## zinc blende CuCl, +2% uniaxial strain along [001]
PBE+D4 results
volume: 19.4 Å³ per atom
experimental value: unstrained CuCl (F-43m): volume = 19.90 Å³/atom (diffraction)

## Cd2Mg2S3Se (Pmm2)
PET-MAD-S 1.6+D3(BJ) (machine-learned potential) results
remark: without LO-TO splitting
highest zone-center phonon frequency: 362 cm⁻¹